First-principles data

We ran r²SCAN+rVV10 on Ti2AlN in P63/mmc and found that its mean atomic volume is 13.0 Å³ per atom.

We ran r²SCAN+rVV10 on Li2PtBi in F-43m and found that its mean atomic volume is 17.0 Å³ per atom.

When Mn2TiGa in Fm-3m is calculated with r²SCAN, the mean atomic volume is 14.2 Å³ per atom.

We ran r²SCAN+rVV10 on Bi4GaB11S24 in P1 and found that its mean atomic volume is 22.1 Å³ per atom.

When RbAuTe2 in P4/mbm is calculated with r²SCAN+rVV10, the mean atomic volume is 35.0 Å³ per atom.

We ran r²SCAN on K3Ta3O6(BO3)2 in P-62m and found that its mean atomic volume is 13.1 Å³ per atom. In the lab, K3Ta3O6(BO3)2 (P-62m) shows a volume of 13.02 Å³/atom (diffraction).

When LaFe2Ge2 in I4/mmm is calculated with r²SCAN+rVV10, the mean atomic volume is 18.1 Å³ per atom.

We ran r²SCAN+rVV10 on MgSiTe5 in I-4 and found that its mean atomic volume is 32.0 Å³ per atom.

We ran r²SCAN+rVV10 on KNbSe2 in P-6m2 and found that its mean atomic volume is 22.5 Å³ per atom. In the lab, KNbSe2 (P63/mmc) shows a volume of 22.34 Å³/atom (diffraction).

We ran r²SCAN+rVV10 on In2ZrCl6 in Fm-3m and found that its mean atomic volume is 27.1 Å³ per atom.

When TlCuSe in P4/nmm is calculated with GGA-PBE, the mean atomic volume is 24.2 Å³ per atom.

When Sc2CP in P63/mmc is calculated with r²SCAN, the mean atomic volume is 15.6 Å³ per atom.

When Y3InBr3 in Pm-3m is calculated with r²SCAN+rVV10, the mean atomic volume is 29.3 Å³ per atom.

When AlB2-type CrB2 is calculated with r²SCAN, the mean atomic volume is 7.8 Å³ per atom. As measured, CrB2 (P6/mmm) has a volume of 7.82 Å³/atom (diffraction).

We ran r²SCAN on K2Na6Ni3Ga4 in P-3m1 and found that its mean atomic volume is 30.4 Å³ per atom.

When SnBrF in Pna21 is calculated with r²SCAN+rVV10, the mean atomic volume is 23.3 Å³ per atom.

When Ni2GaAl in Fm-3m is calculated with r²SCAN, the mean atomic volume is 11.8 Å³ per atom.

When Li2NiSi2 in I41/amd is calculated with r²SCAN, the mean atomic volume is 13.0 Å³ per atom.

We ran r²SCAN on CsCl-type ZrRu and found that its mean atomic volume is 17.3 Å³ per atom. When ZrRu (Pm-3m) is measured, the volume is 17.21 Å³/atom (diffraction).

When Zn3GaRhO6 in R3m is calculated with r²SCAN, the mean atomic volume is 11.2 Å³ per atom.

When Pb(BH4)2 in Pa-3 is calculated with r²SCAN, the mean atomic volume is 9.3 Å³ per atom.

We ran r²SCAN on K2LiCaAu in P21/m and found that its mean atomic volume is 41.8 Å³ per atom.

When MgNi6CuN2 in Fm-3m is calculated with r²SCAN, the mean atomic volume is 10.4 Å³ per atom.

We ran r²SCAN on YbGaH in Cmcm and found that its mean atomic volume is 15.9 Å³ per atom.